DFT results

Calculations on Pb2SeCTe5 in P3m1, No. 156 (at 2 GPa) with rev-vdW-DF2 yield a cell parameter a of 4.106 Å, a unit-cell parameter c of 16.91 Å, a mass density of 7.693 g/cm^3 and a mean nearest-neighbour distance of 2.874 Å.
With WC, we obtain for FeCo3PtNi3 in P-4m2 a DOS within ~0.2 eV of E_F of 1.125 states/eV per atom, a DOS spin polarization near E_F of -58.06 % and a largest atomic spin magnetic moment of 2.664 Bohr magnetons.
Experiment gives TbNiSb (F-43m) a volume of 21.11 Å³/atom (diffraction). Calculations on half-Heusler TbNiSb in F-43m, No. 216 with DFT (PBE) yield a V/N of 22 Å3/atom.
With MACE-MPA-0 (machine-learned potential), we obtain for La2Ag4CaCd in P4/mmm, No. 123 a G_VRH of 14.21 GPa, a Hill Young's modulus E_H of 38.80 GPa, an elastic modulus C11 of 70.51 GPa, an elastic modulus C12 of 35.14 GPa, an elastic modulus C13 of 38.08 GPa and an elastic modulus C33 of 67.65 GPa.